Calculated properties

formula; space group; system; method; result; expt.
HfWC2; R-3m; -; PBEsol; "density 14.43 g/cm³; mean distance to the nearest neighbour 2.212 Å; lattice constant a 3.152 Å; lattice constant c 15.50 Å; mean distance from the W site to its 6 nearest neighbours 2.191 Å"; -
Ni; Fm-3m; -; PBE; "density 8.956 g/cm³; mean distance to the nearest neighbour 2.487 Å; lattice constant a 3.518 Å; mean distance from the Ni site to its 12 nearest neighbours 2.487 Å"; density 8880 kg/m³ (fcc), a = 3.517 Å (fcc)
rhombohedral Pb2STe; R-3m; -; PBEsol; "density 8.131 g/cm³; mean distance to the nearest neighbour 3.033 Å; lattice constant a 4.363 Å; lattice constant c 21.34 Å; shortest distance from Pb to another atom 2.979 Å"; -
Sr3FeTeO7; I4mm; -; PBE; "density 5.308 g/cm³; mean distance to the nearest neighbour 2.136 Å; lattice constant a 4.020 Å; lattice constant c 21.61 Å; mean distance from the Te site to its 6 nearest neighbours 2.036 Å"; -
monoclinic Ga6Se5S; Cm; -; PBE+D3(BJ); "density 4.843 g/cm³; mean distance to the nearest neighbour 2.443 Å; lattice constant a 15.98 Å; lattice constant b 3.756 Å; lattice constant c 11.74 Å; β of the conventional cell 124.7 °"; -
β-MgCl2; P-3m1; -; PBE+D3(BJ); "density 2.377 g/cm³; mean distance to the nearest neighbour 2.504 Å; lattice constant a 3.621 Å; lattice constant c 5.855 Å; mean distance from the Cl site to its 3 nearest neighbours 2.504 Å"; "a = 3.641, c = 5.927 Å (diffraction); MgCl2 (rhombohedral, R-3m): density 2.32 g/cm³"
β-AlNi; -; -0.75% (001) biaxial strain; PBEsol; "density 6.083 g/cm³; mean distance to the nearest neighbour 2.477 Å; shortest distance from Al to its first shell of neighbours 2.477 Å; longest distance from Al to its first shell of neighbours 2.477 Å; strain normal to the (001) plane 1.198 %"; unstrained AlNi (B2, Pm-3m): density 5.9 g/cm³ (approximate)
tetragonal InGeSbTe4; I-4m2; -; LDA; "density 6.593 g/cm³; mean distance to the nearest neighbour 2.932 Å; lattice constant a 5.946 Å; lattice constant c 11.68 Å; mean distance from the In site to its 6 nearest neighbours 2.968 Å"; InGeSbTe4 (trigonal): density 6.4722 g/cm³ (X-ray density from lattice parameters)
orthorhombic FeMnLa; Imma; -; PBE; "density 7.825 g/cm³; mean distance to the nearest neighbour 2.780 Å; lattice constant a 5.217 Å; lattice constant b 5.415 Å; lattice constant c 7.502 Å; mean distance from the Fe site to its 12 nearest neighbours 2.885 Å"; -
trigonal In4GeTe7; P-3m1; -; r2SCAN+rVV10; "density 6.444 g/cm³; mean distance to the nearest neighbour 2.917 Å; lattice constant a 4.254 Å; lattice constant c 23.44 Å; mean distance from the In site to its 6 nearest neighbours 3.017 Å"; -
hexagonal NaC12; P6/mmm; -; rev-vdW-DF2; "density 2.260 g/cm³; mean distance to the nearest neighbour 1.527 Å; lattice constant a 4.299 Å; lattice constant c 7.671 Å; mean distance from the Na site to its 12 nearest neighbours 2.666 Å"; -
orthorhombic SnHfPb2O6; Pmm2; -; PBEsol; "density 9.630 g/cm³; mean distance to the nearest neighbour 2.128 Å; lattice constant a 4.102 Å; lattice constant b 8.154 Å; lattice constant c 4.164 Å; mean distance from the Hf site to its 5 nearest neighbours 2.055 Å"; -
tetragonal ReMoB2; I41md; -; PBE; "density 12.26 g/cm³; mean distance to the nearest neighbour 2.093 Å; lattice constant a 3.115 Å; lattice constant c 16.96 Å; mean distance from the Re site to its 6 nearest neighbours 2.310 Å"; -
rhombohedral MoNb2Zr2C5; R-3m; -; PBE; "density 7.422 g/cm³; mean distance to the nearest neighbour 2.258 Å; lattice constant a 3.220 Å; lattice constant c 39.19 Å; mean distance from the Mo site to its 6 nearest neighbours 2.220 Å"; -
trigonal Ga2InSbAs2; P3m1; -; PBE; "density 5.233 g/cm³; mean distance to the nearest neighbour 2.571 Å; lattice constant a 4.284 Å; lattice constant c 10.50 Å; mean distance from the Sb site to its 4 nearest neighbours 2.661 Å"; -
rhombohedral AlInS3; R32; -; PBEsol; "density 4.062 g/cm³; mean distance to the nearest neighbour 2.447 Å; lattice constant a 6.317 Å; lattice constant c 16.89 Å; mean distance from the S site to its first shell of neighbours 2.466 Å"; -